DFT-r2SCAN gives YScAu$_{2}$Cd$_{2}$ (#123) (-3% (110) biaxial strain) an average volume per atom of 20.2 Å^3/atom.
HISS predicts that Cd$_{6}$SnSiNF (#216) has an average volume per atom of 19.9 Å^3/atom.
rev-vdW-DF2 predicts that VSn$_{2}$S$_{3}$Te$_{2}$Se (#8) has an average volume per atom of 25.2 Å^3/atom.
DFT-PBEsol predicts that NbWB2 (Amm2) (remark: doubtful: it relaxed to a cell whose proportions differ from the given one's by over 8%) has an average volume per atom of 10.7 Å^3/atom.
DFT-PBEsol predicts that Ca2PtNi3P4 (P-4m2) has an average volume per atom of 14.6 Å^3/atom.
HSE12s predicts that TaCuSi (P63/mmc) has an average volume per atom of 14.1 Å^3/atom.
DFT-r2SCAN gives SrCuO$_{2}$ (#63) (+2% strain applied along the [010] axis) an average volume per atom of 13.5 Å^3/atom.
PET-OMat-S (machine-learned potential) predicts that Ba$_{6}$Se$_{4}$S (#12) (-2% (100) biaxial strain) has an average volume per atom of 38.6 Å^3/atom.
DFT-HSE06 gives MgZn$_{3}$STe$_{3}$ (#38) an average volume per atom of 27.7 Å^3/atom.
DFT-PBEsol gives Ti$_{5}$RuFe$_{4}$ (#123) (+2.4% strain applied along the [110] axis) an average volume per atom of 12.9 Å^3/atom.
In experiments on HfO2 (P21/c), the volume is 11.53 Å³/atom (diffraction). MACE-MPA-0 (machine-learned potential) gives monoclinic hafnium(IV) oxide an average volume per atom of 11.8 Å^3/atom.
DFT-PBEsol gives Y2PdAg (Fm-3m) an average volume per atom of 21.8 Å^3/atom.
In the lab, unstrained C10H4Cl5NO2S (P-1) shows a volume of 15.86 Å³/atom (294 K, diffraction). r2SCAN+D3(BJ) gives C$_{10}$H$_{4}$Cl$_{5}$NO$_{2}$S (#2) (-2% strain applied along the [001] axis) an average volume per atom of 15.0 Å^3/atom.
DFT-r2SCAN gives Na$_{2}$LaYS$_{4}$ (#10) an average volume per atom of 24.0 Å^3/atom.
Experiment gives CrB2 (P6/mmm) a volume of 7.82 Å³/atom (diffraction). MS-PBEl predicts that AlB2-type CrB2 (P6/mmm) has an average volume per atom of 7.9 Å^3/atom.
DFT-r2SCAN predicts that Tl$_{2}$NbO$_{3}$F (#107) has an average volume per atom of 16.9 Å^3/atom.
DFT-PBEsol predicts that MgCd$_{5}$S$_{4}$Te$_{2}$ (#156) has an average volume per atom of 27.5 Å^3/atom.
DFT-r2SCAN predicts that Ta$_{3}$TiRh$_{4}$Cu$_{16}$ (#215) has an average volume per atom of 12.6 Å^3/atom.
r2SCAN+D3(BJ) gives HfSn$_{2}$Se$_{6}$ (#148) (-2% (0001) biaxial strain) an average volume per atom of 25.6 Å^3/atom.
CHGNet 0.3.0 (machine-learned potential) gives Cd3PtGa3Ge2 (P-62m) (at 9 GPa) an average volume per atom of 17.9 Å^3/atom.
PBEsol+D3(BJ) gives zinc-blende BeS (F-43m) (-1% biaxial strain in the (001) plane) an average volume per atom of 13.7 Å^3/atom.
DFT-HSE06 gives NaCl-type neptunium mononitride (remark: doubtful) an average volume per atom of 15.0 Å^3/atom.
DFT-PBEsol predicts that Sr$_{2}$CaIrS$_{6}$ (#14) has an average volume per atom of 21.8 Å^3/atom.
DFT-HSE06 gives tantalum monophosphide (#109) an average volume per atom of 15.6 Å^3/atom.
Measurements on Nd2CuO4 (I4/mmm) find a volume of 13.57 Å³/atom (293 K, diffraction). DFT-PBEsol predicts that neodymium copper oxide (#139) has an average volume per atom of 12.7 Å^3/atom.
DFT-r2SCAN predicts that FeNi$_{2}$Au (#166) (-0.75% (0001) biaxial strain) has an average volume per atom of 12.9 Å^3/atom.
DFT-HSE06 gives Zn$_{2}$LaBiO$_{6}$ (#148) an average volume per atom of 14.2 Å^3/atom.
DFT-r2SCAN predicts that YNbSe$_{4}$ (#88) has an average volume per atom of 26.5 Å^3/atom.
DFT-HSE06 predicts that the W-Mo-Ir-Co compound WMoIr2Co4 (No. 38) (remark: doubtful) has an average volume per atom of 13.1 Å^3/atom.
optB88-vdW predicts that carbon diselenide (#136) (external pressure of 4.5 GPa) has an average volume per atom of 22.6 Å^3/atom.
DFT-PBEsol gives ZnCdHg$_{4}$S$_{2}$Se$_{4}$ (#8) (+3% (100) biaxial strain) an average volume per atom of 27.1 Å^3/atom.
PET-MAD-S 1.6 (machine-learned potential) predicts that Ga$_{2}$AlB$_{2}$N$_{5}$ (#160) has an average volume per atom of 9.0 Å^3/atom.